[LDA] BeAl₂C₂ in P3̄m1: volume = 10 Å³/atom
[LDA] half-Heusler LiInSn in F-43m: density of states within about 0.2 eV of the Fermi level = 0.061 states/eV per atom
[MACE-MPA-0+D3(BJ) (machine-learned potential)] cristobalite-type BPO₄, biaxially strained by +1% in the (100) plane: volume = 11 Å³/atom; vs experiment: unstrained BPO4 (I-4): volume = 10.38 Å³/atom (diffraction)
[GFN1-xTB (tight binding)] cubic BN, under uniaxial strain of +3% in the [110] direction: energy relative to the unstrained cell = 13.29 meV/atom, uniaxial stress, positive in tension = 23.55 GPa
[GGA-PBEsol] cubic AlAs, under uniaxial strain of +1.5% in the [111] direction: shear modulus (Hill average) = 39.48 GPa, Young's modulus (Hill average) = 99.59 GPa, energy relative to the unstrained cell = 1.965 meV/atom, uniaxial stress, positive in tension = 1.858 GPa, Poisson's ratio (Hill average) = 0.261; vs experiment: unstrained AlAs (F-43m): shear modulus = 44 GPa, Young's modulus = 116 GPa; unstrained AlAs (zincblende, F-43m): Poisson's ratio = 0.3
[r2SCAN+D3(BJ)-ATM] NbSiC2 in P3m1: energy of formation = -0.1 eV/atom
[GGA-PBEsol] delafossite AgInO₂ in R3̄m, biaxially strained by +1.2% in the (0001) plane: theoretical smallest direct gap = 1.000 eV; vs experiment: unstrained AgInO2 (3-layer polytype, R-3m): smallest direct gap = 3.0 eV (powder, diffuse reflectance)
[GGA-PBE] 3C-SiC in F-43m, +2% biaxial strain in the (110) plane: mean electron mass = 0.30 m_e; vs experiment: unstrained SiC (zincblende, F-43m): electron mass = 0.31 m_e